When the (100) surface of D022 VAl3 (I4/mmm) (5.7 Å film) is calculated with vdW-DF, the workfunction is 4.16 eV.

We ran DFT (PBEsol) on Ti3GeN4O2 (P1) and found that its E_f is -1.50 eV atom⁻¹.

We ran DFT-LDA on As substituting for S in Pb2SSe (P4/mmm) (10% As) and found that its calculated E_gap (HOMO-LUMO) is 0.000 eV.

When the (100) surface of ThCr2Si2-type Pd2LaAs2 (d_slab = 6.4 Å) is calculated with r²SCAN+SOC (remark: doubtful), the density of electronic states g(E) within roughly 0.2 eV on either side of the Fermi level is 0.434 states/eV per atom.

When the (10-10) surface of HfN (P6_3/mmc) (d_slab = 10.9 Å) is calculated with r2SCAN meta-GGA, the density of electronic states g(E) within roughly 0.2 eV on either side of the Fermi level is 0.365 states/eV per atom.

We ran PBE+D3(BJ) on a sheet of WMoTe4 (Pmn21) (1 layer) and found that its E_f is -0.05 eV atom⁻¹.

When PbNbS2 (P6_3/mmc) is calculated with SCAN (remark: doubtful), the density of electronic states g(E) within roughly 0.4 eV on either side of the Fermi level is 0.327 states/eV per atom.

We ran DFT-LDA on an ultrathin sheet of ordered In0.5Ga0.5Se (P6_3mc) (3 layers thick) (remark: doubtful) and found that its electron affinity χ is 5.02 eV.

We ran DFT (PBEsol) on the (110) surface of B2 AlRu (Pm-3m) (d_slab = 8.4 Å) and found that its specific surface energy is 2.51 J m⁻².

When Ge4S2SeTe (Pm) is calculated with optB86b-vdW, the volume is 23.4 A^3/atom.

We ran rev-vdW-DF2 on Sb3GaSe4Te2 (Cm) and found that its volume is 27.8 A^3/atom.

When the Nb_W defect (site 2 of 4) in ordered WSe0.5Te1.5 (Pm) (with 6.25% niobium) is calculated with PBE+D3(BJ), the density of electronic states g(E) within roughly 0.4 eV on either side of the Fermi level is 0.304 states/eV per atom.

Experiment gives YTaO4 (P2/c) an optical gap of 5.1 eV (at an unstated temperature, from absorption and luminescence, on a powder). When a neutral Y-on-Ta antisite in M'-YTaO4 (P2/c) (24-atom cell) is calculated with RPBE, the calculated width of the largest electronic gap close to EF is 3.674 eV and the calculated E_gap (HOMO-LUMO) is 0.356 eV.

When the (001) surface of CoWP (Pnma) (10.0 Å film) is calculated with PET-OMat-S (machine-learned potential), the specific surface energy is 2.32 J m⁻².

We ran WC on ordered ZrSi1.25Ge0.75 (Cm) and found that its density of electronic states g(E) within roughly 0.4 eV on either side of the Fermi level is 0.260 states/eV per atom.

We ran PBE+D3(BJ) on the Cl_S defect (next to 3 Nb) in WNbS4 (P-6m2) (sublattice concentration 1/16) and found that its lattice parameter a is 3.220 Å, its c lattice constant is 12.05 Å, its average nearest-neighbor distance at the 3-coordinate dopant site is 2.531 Å and its volume change per atom is 0.298 %.

When a neutral Ga-on-Li antisite (next to 8 Ga and 6 Li) in Li3Ga2 (R-3m) (35-atom cell, Ga-rich) is calculated with PET-MAD-S 1.6 (machine-learned potential), the formation energy is 0.35 eV.

We ran rev-vdW-DF2 on BiCrS2Br2 (Pmm2) and found that its magnetic moment is 0.50 Bohr magnetons per atom.

When an ultrathin sheet of ordered W0.5Mo0.5Se2 (Pmmn) (3 layers thick) is calculated with PBE+D3(BJ), the ionization potential (IP) is 4.91 eV.

We ran r2SCAN meta-GGA on the (001) surface of NbTaSc2O8 (Immm) (d_slab = 10.3 Å) and found that its electron affinity χ is 4.86 eV.

When an ultrathin sheet of ordered GeTe0.5Se0.5 (Pmc2_1) (3 layers thick) is calculated with DFT-LDA (remark: doubtful), the electron affinity χ is 3.92 eV.

We ran SevenNet-l3i5 (machine-learned potential) on ordered Ge0.5Si0.5O2 (Pmn2_1) and found that its volume is 8.8 A^3/atom.

We ran DFT-LDA on an ultrathin sheet of SnVSe4 (P2/m) (number of layers: 1) and found that its density of electronic states g(E) within roughly 0.2 eV on either side of the Fermi level is 0.495 states/eV per atom, its spin polarization near the Fermi level is 47.68 % and its maximum local spin moment is 0.947 μ_B.

When In3P2As (P3m1) is calculated with DFT (PBE) (remark: doubtful: it includes the strain energy of another functional's geometry), the E_f is -0.23 eV atom⁻¹.

We ran DFT (PBE) on HgSrPBr (Pmm2) and found that its lattice parameter a is 4.538 Å, its b-axis length is 6.099 Å and its c lattice constant is 4.615 Å.

When CoNiGeSi (Pmn21) is calculated with DFT (PBE), the density of electronic states g(E) within roughly 0.2 eV on either side of the Fermi level is 0.340 states/eV per atom.

We ran DFT (PBEsol) on the (010) surface of ordered PbS0.5Te0.5 (C2/m) (d_slab = 17.6 Å) and found that its ionization potential (IP) is 4.67 eV.

We ran r²SCAN+D3(BJ) on an ultrathin sheet of Hf3SSe5 (R3) (number of layers: 1) and found that its me* is 0.38 m_0.

We ran MACE-MPA-0 (machine-learned potential) on the Ta_Sc^{0} defect in TaScO4 (I4_1md) (36-atom supercell, referenced to the pure elements) and found that its formation energy is 2.37 eV.

When Li9PN2 (R-3m) is calculated with DFT (PBEsol), the relative permittivity εr (electronic contribution, averaged over directions) is 5.980 and the zero-frequency electronic refractive index (directional average) is 2.445.

When Ta5Sb2As2 (C2/m) is calculated with DFT (PBEsol), the density is 12.60 g/cc, the nearest-neighbor distance averaged over all atoms is 2.674 Å, the lattice parameter a is 14.04 Å, the b-axis length is 3.429 Å, the c lattice constant is 9.684 Å and the angle β between the conventional lattice vectors a and c is 132.8 °.

Measurements on Sb2S3 (Pnma) find a volume of 24.16 Å³/atom (diffraction). We ran PET-OMat-S+D3(BJ) (machine-learned potential) on Sb2S3 (P-3m1) and found that its volume is 24.1 A^3/atom.